Q: What does GGA-PBEsol give for Bi incorporated on the Mn sublattice (Bi_Mn) in manganese aluminum (MnAl) in Pm-3m, No. 221 (1 out of 16)?
A: The substitution energy is 3.74 eV.

Q: What does HSE give for a (100)-oriented surface of Ag7In3 in C2/m, No. 12 (film 21.9 angstroms in thickness) (remark: doubtful: it includes the strain energy of another functional's geometry)?
A: The surface energy is 0.76 J/m².

Task: estimate the HISS result for a (110)-oriented surface of Ag2ZnF5 in Cmcm, No. 63 (film 8.0 angstroms in thickness) (remark: doubtful: it includes the strain energy of another functional's geometry).
Answer: surface energy 0.21 J/m²

Q: What does GGA-PBEsol give for La incorporated on the Y sublattice (La_Y) in Y3Sc2Sb3 in P6_3/mcm, No. 193 (8.33% La doping)?
A: The density of states within about 0.4 eV of the Fermi level is 0.834 states/eV per atom.

Q: What does r²SCAN give for a (100)-oriented surface of NaPdTl2F6 in I4/mmm, No. 139 (film 8.9 angstroms in thickness)?
A: The surface energy is 0.36 J/m².

Q: What does rVV10 give for a two-dimensional (2D) nanosheet of MoSSe in R3m, No. 160 (1 layer thick) (remark: doubtful)?
A: The electron affinity is 4.66 eV.

Q: What does GGA-PBEsol give for neutral Mg on the Zr site (Mg_Zr) in MgZrCo2 in Fm-3m, No. 225 (simulation box of 32 atoms)?
A: The density of states within about 0.4 eV of the Fermi level is 0.624 states/eV per atom.

Task: estimate the optB88-vdW result for a (100)-oriented surface of NbRu3 in I4/mmm, No. 139 (film 5.8 angstroms in thickness).
Answer: work function 4.77 eV

Task: estimate the PET-MAD-S 1.6+D3(BJ) (machine-learned potential) result for Ba2SrAu2Zn2As4 in C2/m, No. 12.
Answer: volume 25.0 Å³ per atom

Task: estimate the r²SCAN result for Zn incorporated on the Al sublattice (Zn_Al) (next to 4 As) in In2AlPAs2 in P1, No. 1 (1 out of 4).
Answer: lattice constant a 4.148 Å, lattice constant b 7.203 Å, lattice constant c 11.05 Å, mean distance from the doped site to its 4 nearest neighbours 2.455 Å and change in volume per atom -0.195 %

Experimentally, undoped In2S3 (I41/amd) has a band gap of 2.12 eV (powder, optical characterisation).
Q: What does HSE give for a neutral vacancy on the In sublattice (V_In) (site 1 of 2) in indium sulfide (In2S3) in Fddd, No. 70 (simulation box of 40 atoms) (remark: doubtful)?
A: The calculated widest gap near the Fermi level is 0.716 eV.

Q: What does HSE give for neutral In on the Ga site (In_Ga) (site 1 of 2) in InGa4AlN6 in R3, No. 146 (simulation box of 24 atoms)?
A: The calculated widest gap near the Fermi level is 2.902 eV and the calculated gap between filled and empty levels is 2.902 eV.

Q: What does r²SCAN give for platinum(II,IV) oxide (Pt3O4) in Pm-3n, No. 223?
A: The volume is 12.6 Å³ per atom.

Q: What does rev-vdW-DF2 give for a sheet of PbClI in P3m1 (1 layer)?
A: The cleavage energy is 0.18 J/m².

Task: estimate the SCAN+rVV10 result for Ca substituting for Zr in BaZrO3 in I4/mcm (1 in 8).
Answer: net spin moment of the cell 1.995 μB and largest spin moment on one atom 0.191 μB

Task: estimate the TM result for Sr2CrO3 in Immm.
Answer: density of states within about 0.4 eV of the Fermi level 0.346 states/eV per atom, spin polarisation near the Fermi level 61.59 % and largest spin moment on one atom 2.832 μB